DFT results

PET-MAD-S 1.6 (machine-learned potential) run on NbTaAl2O8 (space group Cm, #8), uniaxially strained by +1% along [100] finished: volume = 12.0 A^3/atom
PBEsol run on Pt7Ga (space group Fm-3m, #225) finished: density of states N(E) averaged over approximately E_F ± 0.2 eV = 1.133 states/eV per atom
LDA run on ZrAsBr, isolated sheet finished: cell parameter a = 3.736 Å, nearest-neighbor distance averaged over all atoms = 2.655 Å, out-of-plane distance between the outermost atoms = 3.222 Å, shortest bond length from Zr to its first coordination sphere = 2.568 Å, longest Zr–X distance (X = first-shell neighbor) = 2.827 Å
PBEsol run on Sn2GeSiO8 (space group P2/m), -2% biaxial strain in the (001) plane finished: volume = 10.2 A^3/atom
SCAN run on MgSiN2 (space group R3m), +1.5% biaxial strain in the (0001) plane finished: volume = 11.0 A^3/atom
PBEsol run on kesterite copper zinc tin sulphide, -1% (001) biaxial strain finished: ε_zz (z normal to the (001) plane) = 1.281 %
PBE run on AlTaO4 (space group P-4m2) (remark: doubtful: it includes the strain energy of another functional's geometry) finished: formation enthalpy = -2.75 eV per atom
LDA run on rock-salt caesium fluoride finished: bulk modulus = 34 GPa [observed: bulk modulus 23.89 GPa (NaCl structure, 298 K, from single-crystal elastic constants)]
PET-OMat-S+D3(BJ) (machine-learned potential) run on CdMnS2 (space group Cm) finished: isotropic shear modulus μ (Hill approximation) = 14.31 GPa, VRH Young's modulus = 39.79 GPa
SCAN run on ordered Zr0.5Ti0.5O2 (space group Pc, #7), cell parameters taken from HfZrO4 (remark: doubtful) finished: reciprocal of the direction-averaged inverse hole effective mass = 1.639 m_0
PBE run on Hg2F (space group P-3m1) finished: density of states N(E) averaged over approximately E_F ± 0.2 eV = 0.299 states/eV per atom, average Fermi velocity = 8.807 10⁵ m/s
PBEsol run on Co3LuB2 (space group P6/mmm, #191) finished: frequency of the lowest Γ-point optical mode (negative values denote imaginary frequencies) = 136.0 cm^-1
PBE run on lead metaantimonate (space group P-31m, #162), +1.5% (11-20) biaxial strain, out-of-plane dimension fixed finished: strain energy per atom = 3.862 meV/atom, mean in-plane stress (negative in compression) = 2.861 GPa
PBE run on ordered PbS0.5Se0.5 (space group P3m1, #156) finished: reciprocal of the direction-averaged inverse hole effective mass = 0.269 m_0, second-order elastic constant C11 = 48.09 GPa, second-order elastic constant C12 = 50.22 GPa, second-order elastic constant C13 = 10.74 GPa, second-order elastic constant C33 = 52.41 GPa
LDA run on ZnCuO2 (space group P-4m2, #115) finished: volume = 11.0 A^3/atom
PBE run on CoBC (space group P-6m2, #187), pressure: 6 GPa finished: cell parameter a = 2.723 Å, cell length c = 3.521 Å, calculated density = 6.005 g/cm³, nearest-neighbor distance averaged over all atoms = 1.835 Å, shortest bond length from Co to its first coordination sphere = 2.360 Å, longest Co–X distance (X = first-shell neighbor) = 2.360 Å
r2SCAN+rVV10 run on ordered MoSe0.5Te1.5 (space group Imm2, #44) (remark: doubtful: it includes the strain energy of another functional's geometry) finished: formation enthalpy = -0.40 eV per atom
MACE-MPA-0+D3(BJ) (machine-learned potential) run on LiSbSe2 (space group Cm, #8) finished: bulk modulus = 39 GPa
PBE run on Hf2Pb2N3F3 (space group Pmmm, #47), pressure: 8 GPa finished: longest Hf–X distance (X = first-shell neighbor) = 2.266 Å, volumetric change = -5.659 %
PET-OMAD-S (machine-learned potential) run on MgPt6Li (space group P4/mmm, #123) finished: formation enthalpy = -0.48 eV per atom
HSE06@PBE run on PbGeSeS3 (space group P1), on the lattice of SnGeSeS3 finished: calculated minimum direct band gap = 1.443 eV
PBE run on CsCl-type FeCo finished: volume = 11.6 A^3/atom [observed: volume 11.66 Å³/atom (diffraction)]
PET-OMAD-S (machine-learned potential) run on Ti2Mo2CN3 (space group R3m, #160) finished: volume = 9.7 A^3/atom
LDA run on elpasolite ScNaCs2Br6 (space group Fm-3m, #225) finished: calculated band gap = 3.05 eV
PBEsol run on Ti2N2O (space group Cmc21, #36) (remark: doubtful: it includes the strain energy of another functional's geometry) finished: formation enthalpy = -1.90 eV per atom
PET-MAD-S 1.6 (machine-learned potential) run on Zn4MgS3Se2 (space group R3m, #160) finished: volume = 21.5 A^3/atom
HSE06@PBE run on ZrSiC2 (space group P3m1, #156), +3% strain along the [1-100] axis, no transverse cell relaxation finished: calculated minimum direct band gap = 1.450 eV
rev-vdW-DF2 run on AsSb (space group Cmc21, #36) (remark: doubtful) finished: density of states N(E) averaged over approximately E_F ± 0.2 eV = 0.101 states/eV per atom
LDA run on cubic perovskite barium metastannate finished: calculated band gap = 0.65 eV [observed: band gap 3.0 eV (perovskite, approximate)]
PBE+D3(BJ) run on AgAsNF (space group R3m, #160) finished: electron band mass = 0.33 m_0
PET-OMat-S+D3(BJ) (machine-learned potential) run on B2NP (space group Amm2, #38), pressure: 3 GPa finished: volume = 11.3 A^3/atom
rev-vdW-DF2 run on TiSnBa2O6 (space group P4/mmm, #123), pressure: 2 GPa finished: calculated band gap = 1.83 eV